DFT results

According to HSE, YTi3 in P63/mmc has a cell volume per atom of 20.7 Å3/atom.
According to r²SCAN, tetragonal BiCa4S2I in No. 139 has a cell volume per atom of 28.8 Å3/atom.
At the r²SCAN level, tetragonal AgIn5Se8 (silver indium selenide) in No. 111 shows a cell volume per atom of 29.1 Å3/atom. When it is measured, the volume is 27.86 Å³/atom (diffraction).
According to rMS-RPBEl, tetragonal HgCu2Sr2O2Se2 in No. 139 has a cell volume per atom of 19.4 Å3/atom.
According to PET-OMAD-S (machine-learned potential), orthorhombic Sc2ZrN3 (scandium zirconium nitride) in No. 71 has a cell volume per atom of 11.3 Å3/atom.
At the HISS level, NbMo4Si in Amm2 shows a cell volume per atom of 15.1 Å3/atom.
According to vdW-DF-C09, monoclinic Ba2CN2I2 in No. 12 has a cell volume per atom of 28.7 Å3/atom.
At the SevenNet-l3i5 (machine-learned potential) level, LaZr2Zn in P4/mmm shows a cell volume per atom of 24.2 Å3/atom.
According to r²SCAN+D3(BJ)+SOC, ZrTi2AgN in P4/mmm (+1% uniaxial strain along [110]) has a cell volume per atom of 15.2 Å3/atom.
According to rVV10, trigonal Zr2SSeTe2 in No. 156 (biaxial ε∥ = -3%, (0001) plane) has a cell volume per atom of 27.0 Å3/atom.
At the vdW-DF-cx level, tetragonal ZnRh2NiC (zinc rhodium nickel carbide) in No. 123 shows a cell volume per atom of 12.0 Å3/atom.
According to HSE06+D3(BJ), monoclinic TiZrHf2S4Se4 in No. 12 has a cell volume per atom of 21.8 Å3/atom.
At the LDA level, hexagonal SiSn in No. 187 (under 1 GPa) shows a cell volume per atom of 26.1 Å3/atom.
According to PET-OMAD-S+D3(BJ) (machine-learned potential), rhombohedral ZnSiN2 in No. 166 has a cell volume per atom of 8.3 Å3/atom.
At the r²SCAN level, tetragonal Na2LiTaS4 (sodium lithium tantalum sulfide) in No. 111 (ε_[100] = -1%, uniaxial) shows a cell volume per atom of 35.8 Å3/atom.
At the GGA-PBEsol level, triclinic ZnCdMgSe2S in No. 1 shows a cell volume per atom of 24.3 Å3/atom.
According to r²SCAN, hexagonal intermetallic PtNi5 in No. 187 (biaxial ε∥ = +1.5%, (0001) plane) has a cell volume per atom of 11.9 Å3/atom.
At the r²SCAN+SOC level, trigonal Ta2Zr4C3 (tantalum zirconium carbide) in No. 156 shows a cell volume per atom of 16.0 Å3/atom.
At the r²SCAN level, tetragonal HfS (hafnium sulfide) in No. 109 (biaxial ε∥ = -1%, (001) plane) shows a cell volume per atom of 16.9 Å3/atom.
According to PET-OMAD-S (machine-learned potential), scheelite VScO4 (biaxial ε∥ = +2%, (110) plane) has a cell volume per atom of 10.4 Å3/atom. Measurements on unstrained VScO4 (I41/amd) find a volume of 11.72 Å³/atom (diffraction).
According to N12, pseudobrookite-type Ti2MgO5 has a cell volume per atom of 11.1 Å3/atom. In the lab, Ti2MgO5 (Cmcm) shows a volume of 11.37 Å³/atom (diffraction).
According to HSE, Zr2FePd in P4/mmm (remark: doubtful) has a cell volume per atom of 18.2 Å3/atom.
At the GGA-PBEsol level, tetragonal intermetallic Sc3Zn in No. 139 shows a cell volume per atom of 20.4 Å3/atom.
According to PET-MAD-S 1.6 (machine-learned potential), rhombohedral Ta2SiC in No. 166 has a cell volume per atom of 13.7 Å3/atom.